Simulation summary

| Formula | Symmetry | System | Theory | Remark | Result | measured |
|---|---|---|---|---|---|---|
| monoclinic aluminum orthoniobate | - | -3% biaxial strain in the (001) plane | r2SCAN+rVV10 | - | strain energy 28.64 meV atom⁻¹; ⟨σ∥⟩ (tension positive) -13.45 GPa | - |
| CoNiSi4 | R-3m, No. 166 | +3% biaxial strain in the (0001) plane | PW91 | - | theoretical electronic band gap 0.00 eV | - |
| Mg3CdHgSSe4 | Pm | +2.4% biaxial strain in the (001) plane, other dimensions held | PBE | - | reciprocal of the direction-averaged inverse hole effective mass 0.259 m_e | - |
| tin(IV) oxide (SnO2) | P4_2/nmc, No. 137 | - | PBE | without LO-TO splitting | highest phonon wavenumber at q = 0 (without LO–TO splitting) 685 cm^-1 | SnO2 (rutile, P42/mnm): highest zone-centre phonon = 776 cm⁻¹ (B2g Raman) |
| W2Se3S | - | two-dimensional (2D) nanosheet | PW91 | - | theoretical electronic band gap 1.73 eV | - |
| pyrite-type platinum diphosphide | - | - | PET-MAD-S 1.6 (machine-learned potential) | - | volume 15.7 Å^3/atom | volume = 15.40 Å³/atom (diffraction) |
| GaAlN2 | P3m1 | -0.75% biaxial strain in the (11-20) plane | PBE | - | (11-20) out-of-plane strain 0.462 % | - |
| MoGeC2 | P63mc | at 6 GPa | PET-OMAD-S (machine-learned potential) | - | volume 12.0 Å^3/atom | - |